{"compound": "orthorhombic Na3Br2Cl", "space_group": "No. 63", "method": "DFT-r2SCAN", "mean atomic volume [A^3/atom]": 25}
{"compound": "trigonal ordered AlAs0.25Sb0.75", "space_group": "No. 156", "method": "r2SCAN+D3(BJ)", "m_h* (harmonic average over directions) [m0]": 0.263}
{"compound": "tetragonal PbMg4SeTe4", "space_group": "No. 139", "system": "P = 4 GPa", "method": "DFT-PBEsol", "remark": "doubtful", "total (electronic + ionic) dielectric constant": 26}
{"compound": "triclinic KVOBr3Cl", "space_group": "No. 1", "system": "+0.75% isotropic strain within the (001) plane", "method": "DFT-r2SCAN", "lowest zone-center optical phonon frequency (negative if imaginary) [cm-1]": 51.16}
{"compound": "cubic ZrAu2Ga", "space_group": "No. 225", "method": "HISS+SOC", "calculated band gap [eV]": 0.0}
{"compound": "monoclinic Nb6C5", "method": "PET-OMAD-S (machine-learned potential)", "lowest zone-center optical phonon frequency (negative if imaginary) [cm-1]": 179.2}
{"compound": "InGa2N2As", "space_group": "Imm2", "method": "SCAN", "density of electronic states g(E) within roughly 0.4 eV on either side of the Fermi level [states/eV per atom]": 0.104}
{"compound": "tetragonal Y2PdAg", "space_group": "No. 123", "method": "BLYP+U", "remark": "doubtful", "average band velocity magnitude at E_F [10⁵ m/s]": 4.452}
{"compound": "orthorhombic ordered YSc0.5In0.5N2", "space_group": "No. 47", "system": "P = 10 GPa", "method": "AK13", "calculated minimum direct band gap [eV]": 1.457}
{"compound": "tetragonal ScGa3Al2N6", "space_group": "No. 115", "method": "HLE16", "electron band mass [m0]": 0.36}
{"compound": "Mg2Sc2Ni", "space_group": "I4/mmm", "method": "MACE-MPA-0 (machine-learned potential)", "remark": "without LO-TO splitting", "highest-frequency Γ mode without LO–TO splitting [cm-1]": 241}
{"compound": "tetragonal ZrTa2Ru", "space_group": "No. 99", "method": "DFT (LDA)", "calculated band gap [eV]": 0.0}
{"compound": "orthorhombic ZrNb3C4", "space_group": "No. 65", "method": "DFT-HSE06", "calculated band gap [eV]": 0.0}
{"compound": "monoclinic Ag2Te2S", "space_group": "No. 12", "method": "DFT-HSE06", "density of electronic states g(E) within roughly 0.2 eV on either side of the Fermi level [states/eV per atom]": 0.414}
{"compound": "monoclinic TlSbF6", "space_group": "No. 12", "method": "DFT-HSE06", "calculated band gap [eV]": 5.4}
{"compound": "orthorhombic Cr2Ni", "space_group": "No. 69", "method": "r2SCAN+rVV10", "density of electronic states g(E) within roughly 0.2 eV on either side of the Fermi level [states/eV per atom]": 0.789, "average band velocity magnitude at E_F [10⁵ m/s]": 3.517}
{"compound": "monoclinic Pb3SnSe3S", "space_group": "No. 8", "method": "r2SCAN+rVV10", "remark": "doubtful: the gap is so narrow that the bands may be inverted", "m_h* (harmonic average over directions) [m0]": 0.099}
{"compound": "orthorhombic ordered BeHgS0.5Te1.5", "space_group": "No. 25", "method": "DFT-HSE06", "longest Hg bond length in the first coordination shell [Å]": 2.791}
{"compound": "orthorhombic InGa2Sb3", "space_group": "No. 21", "method": "DFT-HSE06", "calculated band gap [eV]": 0.4}
{"compound": "tetragonal AgTi4", "space_group": "No. 139", "system": "constrained to the AgAl4 lattice", "method": "DFT-PBEsol", "remark": "without LO-TO splitting", "highest-frequency Γ mode without LO–TO splitting [cm-1]": 272}
{"compound": "NbVFe", "space_group": "Imma", "system": "+2.4% biaxial strain in the (010) plane, other dimensions held", "method": "DFT-r2SCAN", "remark": "doubtful", "lowest zone-center optical phonon frequency (negative if imaginary) [cm-1]": 150.6}
{"compound": "tetragonal Ba2SbH", "space_group": "No. 129", "method": "PBEsol on HSE06 bands+SOC", "one-third of the trace of the electron mobility tensor at 300 K [cm²/(V s)]": 125.7, "basal-plane electron mobility at 300 K [cm²/(V s)]": 156.3, "mobility of electrons parallel to the c axis at T = 300 K [cm²/(V s)]": 64.67, "isotropically averaged hole mobility (T = 300 K) [cm²/(V s)]": 87.63, "μ_h,ab (300 K) [cm²/(V s)]": 110.0, "c-axis hole mobility at 300 K [cm²/(V s)]": 42.85}
{"compound": "Pt2P3N", "space_group": "P21", "method": "DFT-HSE06", "mean atomic volume [A^3/atom]": 14}
{"compound": "primitive mixed CuAu Cu2ZnSnSe4", "method": "DFT-r2SCAN", "ΔE_f [eV/atom]": -0.5, "experiment": "Cu2ZnSnSe4 (I-4): formation enthalpy -392 kJ/mol, or -0.5079 eV/atom (calorimetry of direct synthesis from the elements)"}
{"compound": "tetragonal Rb2Sc2F4Br3Cl", "space_group": "No. 107", "system": "-1.5% isotropic strain within the (001) plane", "method": "DFT (LDA)", "mean atomic volume [A^3/atom]": 23}
{"compound": "monoclinic ordered HfS1.5Se0.5", "space_group": "No. 12", "method": "rVV10", "electron band mass [m0]": 0.45}
{"compound": "LaY2O4I", "space_group": "P4/mmm", "system": "on the lattice of LaSb2O4I", "method": "DFT-r2SCAN", "average distance from each atom to its closest neighbor [Å]": 2.385, "⟨d⟩ from the Y site to its 4 NNs [Å]": 2.157}
{"compound": "tetragonal ordered Ga0.2Al0.8N", "space_group": "No. 82", "method": "DFT-PBEsol", "remark": "doubtful", "c-axis phonon thermal conductivity κ_ph at T = 300 K [W/(m K)]": 88.16}
{"compound": "cubic Na3SeO4H", "space_group": "No. 215", "method": "MACE-MPA-0 (machine-learned potential)", "remark": "without LO-TO splitting", "highest-frequency Γ mode without LO–TO splitting [cm-1]": 785}
{"compound": "MgPt3O6", "space_group": "Cmmm", "method": "DFT-r2SCAN", "Debye characteristic temperature from elastic data [K]": 404.2}
{"compound": "Lu2N", "space_group": "R-3m", "system": "on the lattice of Sc2N", "method": "DFT-r2SCAN", "density of electronic states g(E) within roughly 0.2 eV on either side of the Fermi level [states/eV per atom]": 0.506, "average band velocity magnitude at E_F [10⁵ m/s]": 4.300, "orientationally averaged unscreened plasma frequency [eV]": 4.318, "ħω_p,ab [eV]": 4.863, "free-carrier plasma energy in the c direction [eV]": 2.941, "mean ρ_0 × λ over crystal directions [10⁻¹⁶ Ω m²]": 12.68}
{"compound": "triclinic SnPbAuBr7", "space_group": "No. 1", "method": "MS2", "remark": "doubtful: it includes the strain energy of another functional's geometry", "ΔE_f [eV/atom]": -0.6}